In3Pd13 [Amm2], neutral palladium-site vacancy (site 2 of 7), in the palladium-rich limit, using a cell of 32 atoms by GAM (remark: doubtful: it includes the strain energy of another functional's geometry) → defect formation energy 1.27 eV
Sc2Y2CSb2 [I4/mmm], neutral yttrium-site vacancy, 35-atom simulation cell by r2SCAN → density of states within about 0.4 eV of the Fermi level 0.624 states/eV per atom
VAgCs2S4 (010) [Fddd], 10.5 Å thin film by LDA (remark: doubtful: it includes the strain energy of another functional's geometry) → surface energy 0.29 J/m2
Cr3Cu2AsS8 [R-3m] by PBEsol → density of states within about 0.4 eV of the Fermi level 0.400 states/eV per atom, spin polarisation near the Fermi level 63.06 %, largest spin moment on one atom 2.434 μB
InCrO3 [R-3], neutral In-on-Cr antisite, 40-atom cell by r2SCAN+rVV10 → net spin moment of the cell 21 μB, largest spin moment on one atom 2.585 μB
HfSi2C3 [Imm2], (100) surface, 4.8 Å film by HSE06 → surface energy 2.30 J/m2
LaSrSi4 (100) [I-4m2], 6.6 Å thin film by PBEsol → work function 3.47 eV
ScBiO3 [Pnma], (100) surface, 11.7 Å film by HSE06 → surface energy 0.85 J/m2
ZnMgSr [P4/nmm] by MACE-MPA-0 (machine-learned potential) → volume 28.2 Å³/atom
Mo2W3TaN6 [P3m1], neutral nitrogen-site vacancy (site 6 of 6), 48-atom supercell, elemental reference states by PBEsol → defect formation energy 1.59 eV
RuRh2NiAl4 [Amm2], neutral Al vacancy (site 1 of 2), 32-atom cell, from the pure elements by r2SCAN → defect formation energy 2.84 eV
Al9PtMo2 [R3], neutral aluminum-on-molybdenum antisite defect (next to 9 Al and 3 Pt), 48-atom simulation cell by r2SCAN → mean outward shift of the defect site's first shell of neighbours -0.032 Å, largest shift of a host atom 0.348 Å
YSc6InN8 [C2/m], C substituting for N (next to 4 Sc and 2 Y), 1 in 16 by r2SCAN+rVV10 → net spin moment of the cell 1 μB, largest spin moment on one atom 0.572 μB
Ni2TmP2 (100) [I4/mmm], 3.8 Å thin film by vdW-DF-cx+U+SOC (remark: doubtful: it includes the strain energy of another functional's geometry) → surface energy 1.62 J/m2
WTi2S6 [P-31m] by OFR2 → volume 18.3 Å³/atom
Sn2Ge3 [Cm], neutral Sn vacancy (site 4 of 4), 30-atom cell by PBEsol → density of states within about 0.4 eV of the Fermi level 0.304 states/eV per atom
MgAsSe3 [R-3] by HSE06+D3 → median energy of the optical transitions 5.904 eV
nadorite (PbSbO2Cl) by PBEsol → lattice constant a 5.590 Å, lattice constant b 12.08 Å, lattice constant c 5.439 Å, density 7.170 g/cm³, mean distance to the nearest neighbour 2.387 Å, mean distance from Pb to its 4 nearest neighbours 2.499 Å; vs lab value: a = 5.603, b = 12.245, c = 5.448 Å (on the paper's own axes), density 7.05 g/cm³ (nadorite, single crystal, X-ray density)
InMgCa [I4/mmm] by r2SCAN → density of states within about 0.4 eV of the Fermi level 0.611 states/eV per atom
W3MoC4, (100) film, about 7 Å thick ({11-20} on the underlying hexagonal axes) by HSE06 → work function 4.54 eV
lanthanum orthoantimonate (LaSbO4) [C2/c] by r2SCAN → lattice constant a 7.200 Å, lattice constant b 11.35 Å, lattice constant c 5.107 Å
gallium monosulfide (GaS) [R-3m], sulfur-site vanadium, V doping level: 12.5% by r2SCAN+D3(BJ)-ATM (remark: doubtful: the moment doesn't fit the electron count, so bands are partly filled on this k-mesh) → net spin moment of the cell 2.44 μB, largest spin moment on one atom 2.342 μB
orthorhombic zinc tin nitride (100) [Pna21], 8.8 Å thin film by HSE12s → calculated smallest direct gap 0.948 eV
BaScCuTe3 [P21/m], (010) surface, 8.5 Å film by HSE06 → calculated band gap 2.07 eV
Sn3Ge9Si2 [P1], neutral silicon-on-tin antisite defect (site 1 of 3), 28-atom supercell, elemental reference states by PET-OMat-S (machine-learned potential) → defect formation energy 0.04 eV
ordered CoSeBr0.25Cl0.75 [P1] by rev-vdW-DF2 (remark: doubtful: it includes the strain energy of another functional's geometry) → energy of formation -0.55 eV/atom
Al2CS (110) [I-42d], 7.1 Å thin film by HSE06 → calculated smallest direct gap 2.401 eV
HCrO2 [Cc], neutral O vacancy (site 2 of 2), 32-atom cell, from the pure elements by PBEsol (remark: doubtful: it relaxed to a cell whose proportions differ from the given one's by over 8%) → defect formation energy 5.15 eV
Ta3W2C5 [Immm] by r2SCAN+SOC (remark: doubtful: it includes the strain energy of another functional's geometry) → energy of formation -0.33 eV/atom
ordered In0.25Ga0.75Se0.75S0.25, ultrathin sheet by PBEsol+D3(BJ) → ionization energy 5.89 eV
Au2AgCuIn2 [P-4m2] by HSE06 → density of states within about 0.4 eV of the Fermi level 0.323 states/eV per atom
Sr4GeSeI2 [P2/m], neutral iodine-site vacancy (site 2 of 2), 32-atom simulation cell by r2SCAN → net spin moment of the cell 1 μB, largest spin moment on one atom 0.033 μB